MnPd2Ga (Fm-3m): calculated and measured properties

Formation energy
- calculated, OFR2: -0.472 eV/atom
- calculated, r2SCAN+rVV10: -0.612 eV/atom
- calculated, optB86b-vdW: -0.416 eV/atom
- calculated, PET-OMat-S (machine-learned potential): -0.469 eV/atom
- calculated, optPBE-vdW: -0.413 eV/atom
- calculated, DFT-LDA: -0.325 eV/atom
- calculated, r2SCAN meta-GGA: -0.601 eV/atom
- calculated, r2SCAN-L: -0.479 eV/atom
- calculated, HSE06 hybrid DFT: -0.77 eV/atom
- calculated, DFT (PBEsol): -0.428 eV/atom
- calculated, MACE-MPA-0 (machine-learned potential): -0.491 eV/atom
- calculated, rVV10: -0.382 eV/atom
- lab: -218 kJ/mol, or -0.565 eV/atom (formation enthalpy, L21)

Lattice constant a
- calculated, DFT (PBEsol): 6.104 Å
- calculated, r2SCAN meta-GGA: 6.16 Å
- lab: 6.164 Å (130 K, powder X-ray diffraction)